hexagonal barium titanate in #194; PET-OMat-S (machine-learned potential) (remark: without LO-TO splitting); highest optical phonon frequency at Γ: 740 cm^-1 [measured: BaTiO3 (P4mm): highest zone-centre phonon = 519 cm⁻¹ (polycrystal, Raman)]
Mg4Zn3O7 in #44; rigid-ion Morse (force field) (remark: without LO-TO splitting); highest optical phonon frequency at Γ: 694 cm^-1
WC-type chromium monocarbide in #187; DFT-PBE (remark: without LO-TO splitting); highest optical phonon frequency at Γ: 609 cm^-1
rock-salt ScN in Fm-3m, +1% uniaxial strain along [001]; DFT-PBEsol (remark: without LO-TO splitting); highest optical phonon frequency at Γ: 312 cm^-1 [measured: ScN (Fm-3m): highest zone-centre phonon = 340.7 cm⁻¹ (film, spectroscopic ellipsometry)]
B2CO in #156; rev-vdW-DF2 (remark: without LO-TO splitting); highest optical phonon frequency at Γ: 1340 cm^-1
SrLa2Hf3O9 in #164; SevenNet-0 (machine-learned potential) (remark: without LO-TO splitting); highest optical phonon frequency at Γ: 657 cm^-1
LaCeCu2Sn2 in #164; MACE-MPA-0 (machine-learned potential) (remark: without LO-TO splitting); highest optical phonon frequency at Γ: 171 cm^-1
Hg5S4Se in #160; PET-MAD-S 1.6 (machine-learned potential) (remark: without LO-TO splitting); highest optical phonon frequency at Γ: 271 cm^-1
CdZnSSe in Pmm2, +0.8% uniaxial strain along [001]; Stillinger-Weber (force field) (remark: without LO-TO splitting); highest optical phonon frequency at Γ: 429 cm^-1
rock salt indium nitride, -1.5% biaxial strain in the (001) plane; RPBE (remark: without LO-TO splitting); highest optical phonon frequency at Γ: 284 cm^-1 [measured: InN (F-43m): highest zone-centre phonon = 457 cm⁻¹ (film, Raman scattering)]
boron phosphide in #187; rev-vdW-DF2 (remark: without LO-TO splitting); highest optical phonon frequency at Γ: 964 cm^-1 [measured: BP (zinc blende, F-43m): highest zone-centre phonon = 794 cm⁻¹ (300 K, Raman scattering)]
Cs4LiFeBr8 in #123; PET-OMat-S (machine-learned potential) (remark: without LO-TO splitting); highest optical phonon frequency at Γ: 304 cm^-1